Simulation summary

DFT-PBEsol predicts that cubic Ba2ZnWO6 in Fm-3m has a volume of 13 Å³ per atom. Measurements on it find a volume of 13.37 Å³/atom (diffraction).
PBE+U predicts that trigonal Na8Ag6Ni2O9 in P-3 has a lattice constant a of 6.786 Å and a lattice constant c of 9.117 Å.
DFT-PBEsol predicts that CuCo3 in P4/mmm has a bulk modulus of 217 GPa.
AM05 predicts that tetragonal Co2NiSi6 in I4/mmm (remark: doubtful: it includes the strain energy of another functional's geometry) has a formation energy of -0.6 eV per atom.
PET-OMat-S (machine-learned potential) gives MgCu2TiO4 in P-6m2 (remark: without LO-TO splitting) a highest zone-center phonon of 506 cm⁻¹.
DFT-r2SCAN predicts that monoclinic BaBiO3 in C2/m (+1% uniaxial strain along [010]) has a lattice constant a of 10.62 Å, a lattice constant b of 6.212 Å, a lattice constant c of 6.184 Å, a density of 7.866 g/cm³, a mean distance to the nearest neighbour of 2.259 Å and a shortest distance from Bi to its first shell of neighbours of 2.126 Å. Measurements on BaBiO3 (perovskite, C2/m) find a = 4.354 Å (pseudo-cubic cell parameter of monoclinic crystal, powder x-ray diffraction, on the paper's own axes). Measurements on unstrained BaBiO3 (orthorhombic) find a density of 7.88 g/cm³.
DFT-PBEsol predicts that NiAs-type PtSn (-3% uniaxial strain along [11-20]) (remark: without LO-TO splitting) has a highest zone-center phonon of 190 cm⁻¹.
PET-OMat-S (machine-learned potential) predicts that MgHgSeTe in R3m (remark: without LO-TO splitting) has a highest zone-center phonon of 231 cm⁻¹.
PBE+D3(BJ) gives 2H-PbI2 (-1.2% biaxial strain in the (0001) plane) a lowest optical phonon at the zone centre (negative if imaginary) of 63.53 cm⁻¹, a mean electronic relative permittivity of 6.319 and a long-wavelength refractive index (mean over directions) of 2.514. In experiments on unstrained PbI2 (2H, P-3m1), the electronic permittivity is 5.9 (along c). In experiments on unstrained PbI2 (P-3m1), the refractive index is 2.7.
DFT-PBEsol predicts that Pb2ZnS2Se in P-3m1 has a volume of 23 Å³ per atom.
DFT-PBE gives orthorhombic TiNbMo2 in Imm2 (-2.25% biaxial strain in the (001) plane) a lattice constant a of 3.120 Å, a lattice constant b of 4.373 Å, a lattice constant c of 9.413 Å, a density of 8.602 g/cm³, a mean distance to the nearest neighbour of 2.689 Å and a shortest distance from Ti to its first shell of neighbours of 2.688 Å.
HSE06@PBE predicts that orthorhombic BN in Fmm2 (+0.75% biaxial strain in the (010) plane) has a calculated smallest direct gap of 5.889 eV. Experimentally, BN (hexagonal layered, P63/mmc) has a smallest direct gap of 6.36 eV (film, 300 K, photocurrent excitation spectroscopy).
DFT (LDA) gives trigonal ZrSi7C8 in P3m1 (remark: without LO-TO splitting) a highest zone-center phonon of 920 cm⁻¹.
DFT-r2SCAN predicts that monoclinic CdSiO3 in C2/m (-4.5% biaxial strain in the (100) plane) has a calculated smallest direct gap of 2.685 eV. In the lab, unstrained CdSiO3 (P21/c) shows a band gap of 5.1 eV (powder, 10 K, synchrotron UV-VUV luminescence excitation edge).
PET-MAD-S 1.6 (machine-learned potential) gives cubic SiC7 in P-43m (-1% biaxial strain in the (001) plane) a volume of 7 Å³ per atom.
DFT-PBE gives orthorhombic Hf2TiNbN4 in Pmn21 (+2% biaxial strain in the (001) plane, other dimensions held) a mean distance to the nearest neighbour of 2.217 Å, a shortest distance from Ti to its first shell of neighbours of 2.203 Å and a longest distance from Ti to its first shell of neighbours of 2.287 Å.
PET-MAD-S 1.6+D3(BJ) (machine-learned potential) predicts that tetragonal PbZnSiSe4 in I-4 (remark: without LO-TO splitting) has a highest zone-center phonon of 414 cm⁻¹.
SCAN predicts that monoclinic Ge6SeTe5 in Cm (-2% biaxial strain in the (001) plane) has a hole mass (harmonic mean over directions) of 0.174 m_e, an energy relative to the unstrained cell of 3.136 meV/atom and a mean in-plane stress, positive in tension of -0.487 GPa.
GW (G0W0@PBE) gives rhombohedral ordered Ge0.25Si0.75 in R3m (at 1 GPa) a calculated band gap of 1.0 eV.
DFT-PBEsol predicts that hexagonal Zr2AgC in P63/mmc (+1% biaxial strain in the (0001) plane) has a lattice constant a of 3.291 Å, a lattice constant c of 14.51 Å, a density of 7.374 g/cm³, a mean distance to the nearest neighbour of 2.471 Å, a shortest distance from C to its first shell of neighbours of 2.284 Å and a longest distance from C to its first shell of neighbours of 2.284 Å.
DFT-PBE gives orthorhombic CsSrBr3 in Pnma (remark: doubtful) a hole mass (harmonic mean over directions) of 6.107 m_e.
DFT-PBEsol predicts that hexagonal TaWCo6 in P-6m2 (-3% uniaxial strain along [0001], other dimensions held) (remark: doubtful) has an energy relative to the unstrained cell of 18.99 meV/atom.
DFT-PBE predicts that rhombohedral Li2HfWO6 in R3 (+4.5% shear strain between [0001] and [1-100]) has an energy relative to the unstrained cell of 5.814 meV/atom and a shear stress of 3.681 GPa.
SCAN gives anti-NiAs-type NbN a volume of 11 Å³ per atom. In the lab, it shows a volume of 10.55 Å³/atom (diffraction).
DFT-PBE gives HfZr3O8 in P-4m2 (+3.6% uniaxial strain along [001]) a lattice constant a of 3.605 Å, a lattice constant c of 10.93 Å, a density of 6.783 g/cm³, a mean distance to the nearest neighbour of 2.063 Å, a shortest distance from O to its first shell of neighbours of 2.059 Å and a longest distance from O to its first shell of neighbours of 2.065 Å.
HSE06@PBE predicts that orthorhombic ordered Al0.75Ga0.25Sb0.5As0.5 in Cmm2 has a calculated band gap of 1.0 eV.
DFT-PBE predicts that Cd2ReC2 in Imm2 has a calculated band gap of 0.0 eV.
DFT (LDA) predicts that a sheet of ZrSSe has a formation energy of -1.5 eV per atom.
PBE+D3(BJ) predicts that ZrSe2 in P-3m1 (+1% uniaxial strain along [1-100]) has a mean transverse strain of -0.177 %.
SCAN gives cubic Ta6GaPb in Pm-3 a density of states within about 0.2 eV of the Fermi level of 1.285 states/eV per atom.
DFT-PBEsol gives rhombohedral ordered Cd0.5Zn0.5GeO3 in R3 (on the lattice of CdZnHf2O6) (remark: doubtful: the cells may differ in a second way, such as a distortion that only some of them made, so their differences needn't come from the stated change) a lowest optical phonon at the zone centre (negative if imaginary) of 72.78 cm⁻¹.
revPBE gives Mn2CoCuSb2 in P-4m2 (+1.5% biaxial strain in the (100) plane) a magnetic moment of 1.3 μB per atom.